DFT results

When YAl3(BO3)4 (R32) is measured, the Debye temperature is 820 K (calorimetric, approximate value, from 1.5-25 K data, specific heat). According to revPBE+D3, YAB (YAl3(BO3)4) (R32) has a P-wave velocity of 9.14 km/s, a S-wave velocity VS of 4.83 km/s and a Debye characteristic temperature of 759 K.
Measurements on Tl2Cu2SnS4 (Ibam) find a volume of 22.58 Å³/atom (175 K, diffraction). According to RPBE, orthorhombic thallium copper tin sulfide Tl2Cu2SnS4 (Ibam) has a mean atomic volume of 25 Å^3/atom.
As measured, ZrS2 (P-3m1) has a band gap of 1.82 eV. According to r2SCAN+rVV10 with independent particles and G0W0's gap, where absorption reaches 1 per μm, 1T-ZrS2 (P-3m1) (on the r2SCAN+rVV10 structure) (remark: by direct transitions alone, 0.79 eV above the indirect gap) has a calculated optical (excitonic) gap of 2.72 eV.
In the lab, Cs2Hg6S7 (P42nm) shows a volume of 27.62 Å³/atom (215 K, diffraction). According to BEEF-vdW, Cs2Hg6S7 (P42nm) has a mean atomic volume of 30 Å^3/atom.
Measurements on Ti2O3 (R-3c) find a bulk modulus of 207.6 GPa (adiabatic). According to HSE06+D3, α-Ti2O3 has a bulk modulus of 213 GPa.
At the an optimally tuned hybrid with spin-orbit coupling level, CsTa3O6(SeO3)2 (P-3m1) (on the r2SCAN structure) shows a calculated bandgap energy of 4.8 eV.
As measured, BiCuOSe (P4/nmm) has a longitudinal speed of sound of 3290 m/s (298 K), a transverse speed of sound of 1.9 km/s and a Debye temperature of 243 K (298 K, from elastic constants). According to rev-vdW-DF2, BiCuOSe (P4/nmm) has a P-wave velocity of 3.78 km/s, a S-wave velocity VS of 1.93 km/s and a Debye characteristic temperature of 247 K.
Measurements on YbAgGe (P-62m) find an ordered moment of 1.62 μB (for Yb, neutron diffraction). According to HSE06+D3, YbAgGe (P-62m) has a m_spin(Yb) of 0.00 μB.
As measured, CuTe (Pmmn) has a volume of 22.45 Å³/atom (diffraction). At the SCAN level, vulcanite CuTe (Pmmn) shows a mean atomic volume of 23 Å^3/atom.
In experiments on CaPtO3 (Cmcm), the volume is 11.40 Å³/atom (diffraction). At the revTPSS level, post-perovskite CaPtO3 shows a mean atomic volume of 11 Å^3/atom.
When Ba2TiO4 (P21/c) is measured, the volume is 17.65 Å³/atom (diffraction). At the r2SCAN+D4 level, beta-Ba2TiO4 shows a mean atomic volume of 18 Å^3/atom.
At the PBE level, T′-Nd2CuO4 (I4/mmm) shows a ΔEf of -2.5 eV per atom.
As measured, Y5Si3 (P63/mcm) has a = 8.42 Å. According to PBEsol, hexagonal yttrium silicide Y5Si3 (P63/mcm) has a unit-cell parameter a of 8.374 Å and a unit-cell edge length c of 6.288 Å.
At the revTPSS level, monoclinic chromium phosphide CrP4 (C2/c) shows a m_spin(Cr) of 0.00 μB.
At the PBE0 level, orthorhombic CsPbBr3 shows a calculated smallest valence-to-conduction band separation at the same k-point of 3.38 eV.
In the lab, MnF2 (P42/mnm) shows a longitudinal speed of sound of 5.779 km/s (rutile, 300 K, Hill average of single-crystal constants, pulse ultrasonic), a transverse speed of sound of 2.804 km/s (rutile, 298 K, isotropic Hill average from single-crystal elastic constants, resonance) and a Debye temperature of 397.6 K (rutile, 298 K, from elastic constants, from Hill average sound velocities at room temperature, resonance). According to r2SCAN+D3, rutile-type MnF2 (remark: D3 may have made this false) has a P-wave velocity of 5.84 km/s, a S-wave velocity VS of 2.64 km/s and a Debye characteristic temperature of 364 K.
According to vdW-DF3-opt2, HfAu3 (Pmmn) has a ΔEf of -0.5 eV per atom.
According to revPBE+D3, monoclinic CuHg(SeO3)2 (P21/c) (remark: in its own antiferromagnetic order) has a magnetization M of 0.0 μB/atom.
In experiments on CdF2 (Fm-3m), the shear modulus is 32.62 GPa (fluorite, 295 K, Hill average of single-crystal constants, ultrasonic pulse), the Poisson's ratio is 0.36 (fluorite, 295 K, Hill average of single-crystal constants, ultrasonic pulse), the C11 is 184 GPa (fluorite, single crystal, 295 K) and the C12 is 68 GPa (fluorite, single crystal, 300 K, ultrasonic). According to rev-vdW-DF2, fluorite CdF2 (Fm-3m) has a G (polycrystalline average) of 29.7 GPa, a Young's modulus of a randomly oriented polycrystal of 81.3 GPa, a ν_iso of 0.368, an elastic constant C11 of 174 GPa, an elastic constant C12 of 66.5 GPa and an elastic constant C13 of 66.5 GPa.
Experimentally, FeNi3 (Pm-3m) has a saturation moment per atom of 1.2 μB (Cu3Au type, ordered, approximate). According to rVV10, awaruite (FeNi3) has a magnetization M of 1.2 μB/atom.
Experimentally, La2MgTiO6 (P21/c) has a = 5.564 Å (powder XRD, on the paper's own axes). At the HSE06+D3 level, double perovskite La2MgTiO6 shows a unit-cell parameter a of 5.494 Å, a unit cell dimension b of 5.513 Å, a unit-cell edge length c of 9.506 Å and a beta of 125.23 deg.
According to r2SCAN+D3, monoclinic GdCd4O(BO3)3 (Cm) has a unit-cell parameter a of 7.912 Å, a unit cell dimension b of 15.654 Å, a unit-cell edge length c of 3.515 Å and a beta of 100.04 deg.
According to SCAN, Pd2Si (P-62m) has a magnetization M of 0.0 μB/atom.
In experiments on SrCl2 (Fm-3m), the volume is 28.30 Å³/atom (diffraction). According to r2SCAN0, cubic SrCl2 has a mean atomic volume of 28 Å^3/atom.